Simulation summary

With optB88-vdW, we obtain for orthorhombic CaGeO3 perovskite a modulus of elasticity in shear (isotropic) of 103 GPa, an isotropic Young's modulus of 257 GPa, an aggregate Poisson's ratio of 0.252, an elastic stiffness coefficient c11 of 292 GPa, an elastic stiffness coefficient c12 of 108 GPa and an elastic stiffness coefficient c13 of 103 GPa. Measurements on it find a shear modulus of 109 GPa (perovskite, isotropic aggregate value).

With HSE06+D3, we obtain for zircon-type LuPO4 (I41/amd) a modulus of elasticity in shear (isotropic) of 75.9 GPa, an isotropic Young's modulus of 197 GPa, an aggregate Poisson's ratio of 0.301, an elastic stiffness coefficient c11 of 315 GPa, an elastic stiffness coefficient c12 of 32.6 GPa and an elastic stiffness coefficient c13 of 107 GPa. As measured, it has a shear modulus of 73.3 GPa (Hill average of elastic constants measured by Brillouin scattering), a Young's modulus of 192.1 GPa (Hill average of elastic constants measured by Brillouin scattering), a Poisson's ratio of 0.31 (Hill average of elastic constants measured by Brillouin scattering), a C11 of 320 GPa (Brillouin scattering), a C12 of 36 GPa (Brillouin scattering) and a C13 of 115 GPa (Brillouin scattering).

Calculations on α-WB (I41/amd) with vdW-DF2 yield a modulus of elasticity in shear (isotropic) of 169 GPa, an isotropic Young's modulus of 429 GPa, an aggregate Poisson's ratio of 0.266, an elastic stiffness coefficient c11 of 493 GPa, an elastic stiffness coefficient c12 of 212 GPa and an elastic stiffness coefficient c13 of 216 GPa. In the lab, WB (β, orthorhombic Bf CrB-type, Cmcm) shows a Young's modulus of 608 GPa.

Calculations on fluorite-type AuGa2 with BLYP yield a modulus of elasticity in shear (isotropic) of 13.5 GPa, an isotropic Young's modulus of 36.8 GPa, an aggregate Poisson's ratio of 0.359, an elastic stiffness coefficient c11 of 56.5 GPa, an elastic stiffness coefficient c12 of 36.9 GPa and an elastic stiffness coefficient c13 of 36.9 GPa.

Calculations on 211 MAX phase Ta2AlC with LDA yield a modulus of elasticity in shear (isotropic) of 134 GPa, an isotropic Young's modulus of 333 GPa, an aggregate Poisson's ratio of 0.240, an elastic stiffness coefficient c11 of 372 GPa, an elastic stiffness coefficient c12 of 126 GPa and an elastic stiffness coefficient c13 of 143 GPa. Experimentally, it has a shear modulus of 121 GPa (polycrystal, experiment), a Young's modulus of 292 GPa (polycrystal, experiment) and a Poisson's ratio of 0.2 (211 MAX phase).

Calculations on otavite (CdCO3) (R-3c) with vdW-DF2 yield a modulus of elasticity in shear (isotropic) of 32.0 GPa, an isotropic Young's modulus of 85.6 GPa, an aggregate Poisson's ratio of 0.337, an elastic stiffness coefficient c11 of 162 GPa, an elastic stiffness coefficient c12 of 80.1 GPa and an elastic stiffness coefficient c13 of 64.9 GPa.

With optB88-vdW, we obtain for åkermanite (Ca2MgSi2O7) a modulus of elasticity in shear (isotropic) of 39.5 GPa, an isotropic Young's modulus of 104 GPa, an aggregate Poisson's ratio of 0.315, an elastic stiffness coefficient c11 of 153 GPa, an elastic stiffness coefficient c12 of 84.9 GPa and an elastic stiffness coefficient c13 of 52.6 GPa. Experimentally, it has a C11 of 175 GPa (295 K, piezoelectric resonance) and a C13 of 66 GPa (295 K, piezoelectric resonance).

Calculations on CaZn2 (Imma) with PBE+D3 yield a modulus of elasticity in shear (isotropic) of 26.9 GPa, an isotropic Young's modulus of 68.7 GPa, an aggregate Poisson's ratio of 0.276, an elastic stiffness coefficient c11 of 116 GPa, an elastic stiffness coefficient c12 of 14.8 GPa and an elastic stiffness coefficient c13 of 35.5 GPa.